First-principles data

When trigonal SnPt$_3$S$_4$Se$_4$ in P3m1 is calculated with rev-vdW-DF2, the calculated bandgap energy is 0.00 eV.
When trigonal FeCo$_9$Ni$_2$ in P3m1 is calculated with HSE, the calculated bandgap energy is 0.00 eV.
We ran LDA on Cd5S4Se in R3m (+1% biaxial strain in the (0001) plane, other dimensions held) and found that its calculated bandgap energy is 0.42 eV.
We ran MS-PBEl on monoclinic TaMo$_2$S$_4$ in C2/m (keeping the VMo$_2$S$_4$ lattice) and found that its calculated bandgap energy is 0.00 eV.
We ran GGA-PBEsol on tetragonal Zr$_5$Ru$_4$In in P4/mmm (uniaxial strain ε = +1.2% along [100]) and found that its calculated bandgap energy is 0.00 eV.
We ran LDA on monoclinic Ge$_2$SeTe in Cm and found that its calculated bandgap energy is 0.00 eV.
We ran SCAN on Mg2AgO6Br in R3 (on the lattice of Mg2AgO6I) and found that its calculated bandgap energy is 0.00 eV.
When monoclinic Sc$_2$Sb$_2$Se$_3$Te$_3$ in Pm is calculated with HSEsol, the calculated bandgap energy is 0.67 eV.
When tetragonal Mn$_2$RhAuSb$_2$ in P$\bar{4}$m2 is calculated with PBEsol+SOC, the calculated bandgap energy is 0.00 eV.
When trigonal TiCo$_2$Si$_6$ in P$\bar{3}$m1 (ε$_{biax}$ = -3% in the (11$\bar{2}$0) plane) is calculated with HSE, the calculated bandgap energy is 0.00 eV.
When HgZn3SSe3 in Cm (+2.4% biaxial strain in the (001) plane) is calculated with TASK, the calculated bandgap energy is 1.80 eV.
When rhombohedral FeCuO$_3$ in R$\bar{3}$ is calculated with optPBE-vdW, the calculated bandgap energy is 0.00 eV.
We ran HSE on orthorhombic Ba$_2$SnO$_4$ in Fddd and found that its calculated bandgap energy is 4.24 eV.
We ran r²SCAN on trigonal RuSn$_4$ in P3$_1$21 and found that its calculated bandgap energy is 0.00 eV.
We ran GGA-PBEsol on orthorhombic In$_4$NAs$_3$ in Pmm2 (keeping the In$_4$NP$_3$ lattice) and found that its calculated bandgap energy is 0.00 eV.
We ran r2SCAN+D3(BJ) on tetragonal Cs$_2$CuAuC$_4$ in P4/mmm and found that its calculated bandgap energy is 1.92 eV.
We ran SG4 on rhombohedral RuPd$_2$Si$_4$ in R$\bar{3}$m (keeping the RuNi$_2$Si$_4$ lattice) and found that its calculated bandgap energy is 0.00 eV.
We ran revM11 on trigonal Pb$_5$ZnSe$_3$Te$_3$ in P3m1 and found that its calculated bandgap energy is 4.39 eV.
We ran LDA on In5Ga3Te8 in P3m1 (on the lattice of In5Ga3Se8) and found that its calculated bandgap energy is 0.00 eV.
When tetragonal LiGaS$_2$ in P$\bar{4}$m2 is calculated with PBE0, the calculated bandgap energy is 4.08 eV. Measurements on LiGaS2 (Pna21) find a band gap of 4.15 eV.
When monoclinic TaNbPdS$_6$ in Cm is calculated with HSE (remark: doubtful), the calculated bandgap energy is 0.27 eV.
We ran HSE03 on In2B2PAs3 in Cm (+1.5% biaxial strain in the (010) plane) and found that its calculated bandgap energy is 0.26 eV.
We ran r²SCAN on GaAl2BN4 in P2/m and found that its calculated bandgap energy is 2.40 eV.
When trigonal Ti$_6$O in P$\bar{3}$1m (uniaxial strain ε = +1% along [0001]) is calculated with LDA, the calculated bandgap energy is 0.00 eV.
We ran rSCAN on YPd2P2 in P4/nmm and found that its calculated bandgap energy is 0.00 eV.
When triclinic C$_{36}$H$_{22}$Br$_3$N$_{10}$ in P$\bar{1}$ is calculated with HISS, the calculated bandgap energy is 0.55 eV.
We ran HSE on triclinic Hf$_4$Mn$_2$Fe$_3$Co$_3$ in P$\bar{1}$ and found that its calculated bandgap energy is 0.00 eV.
When VTi3S4Te4 in P3m1 (on the lattice of VSn3S4Te4) is calculated with rMS-RPBEl, the calculated bandgap energy is 0.00 eV.
We ran HSE on chalcopyrite AgGaS$_2$ in I$\bar{4}$2d (uniaxial strain ε = +2% along [100]) and found that its calculated bandgap energy is 2.27 eV. Experimentally, unstrained AgGaS2 (I-42d) has a band gap of 2.7 eV (77 K, photoluminescence excitation).
We ran HSE on rhombohedral Co$_2$Sb$_3$ in R$\bar{3}$c (keeping the Mo$_2$Sb$_3$ lattice) and found that its calculated bandgap energy is 0.00 eV.
When cubic BaTiO$_3$ (under 12 GPa pressure) is calculated with GW (G₀W₀@PBEsol), the calculated bandgap energy is 3.34 eV. In the lab, BaTiO3 (Pm-3m) at ambient pressure shows a band gap of 3.41 eV (thermal gap from high-temperature equilibrium conductivity (above 600 C), conductivity minimum vs PO2).
When beta-BBO (BaB$_2$O$_4$) (uniaxial strain ε = -2% along [0001]) is calculated with rev-vdW-DF2, the calculated bandgap energy is 4.97 eV. Experiment gives unstrained BaB2O4 (β, R3c) a band gap of 6.2 eV (single crystal, 298 K, direct).